rhombohedral CaLaBiZrO6 [R3], in the unit cell of SrLaBiZrO6
functional: HSE06 hybrid DFT
calculated Eg^dir: 4.898 eV
median ħω of optical transitions: 9.000 eV

tetragonal CsNa2SbSe4 [I-42m]
functional: RS-DDH
calculated Eg^dir: 3.007 eV

trigonal Y2S2Te [P-3m1]
functional: HSE06 hybrid DFT
calculated Eg^dir: 2.891 eV
directionally averaged hole effective mass (harmonic mean): 0.391 m0

monoclinic ordered Hg0.75Zn0.25Se0.75Te0.25 [Pm], in the unit cell of Cd3ZnSe3Te
functional: HISS
calculated Eg^dir: 0.671 eV

tetragonal lithium orthoantimonate [I4/mmm]
functional: DFT (PBEsol)
calculated Eg^dir: 2.306 eV

cubic carbon disulfide [Pa-3]
functional: HSE06 hybrid DFT
calculated Eg^dir: 4.178 eV
directionally averaged hole effective mass (harmonic mean): 1.548 m0

trigonal In4Al2P5As [P3m1], (0001) biaxial strain, ε∥ = +1.6%, ε⊥ = 0
functional: HSEsol
calculated Eg^dir: 1.363 eV

hexagonal carbon dioxide [P6322]
functional: mBJ
calculated Eg^dir: 7.655 eV

orthorhombic MgSnPBi [I212121]
functional: HSE06 hybrid DFT
calculated Eg^dir: 0.472 eV
directionally averaged hole effective mass (harmonic mean): 0.116 m0

rhombohedral indium(III) selenide [R-3m], in the unit cell of In2S3
functional: TASK
calculated Eg^dir: 0.864 eV
measured: unstrained In2Se3 (phase not stated): smallest direct gap 1.42 eV (direct)

Cs2NaLi2Br5 [P1], -3% uniaxial strain along [100]
functional: HSE06 hybrid DFT
calculated Eg^dir: 5.511 eV

scheelite scandium vanadate
functional: SCAN+rVV10
calculated Eg^dir: 2.852 eV
measured: ScVO4 (I41/amd): optical gap 3.49 eV (77 K, lowest band of the luminescence excitation spectrum)

monoclinic AsNS2F6 [C2/m], external pressure of 2 GPa
functional: N12-SX
calculated Eg^dir: 3.349 eV

cubic aluminum phosphide [F-43m], in the unit cell of AlAs
functional: r2SCAN meta-GGA
calculated Eg^dir: 2.948 eV
measured: unstrained AlP (F-43m): smallest direct gap 3.62 eV

monoclinic Sr4PbSeI2 [P2/m]
functional: HSE12s
calculated Eg^dir: 0.237 eV

Ga4Al3As7 [R3], at 4 GPa
functional: B3LYP
remark: doubtful: the result may owe much to the strain of another method's geometry
calculated Eg^dir: 2.689 eV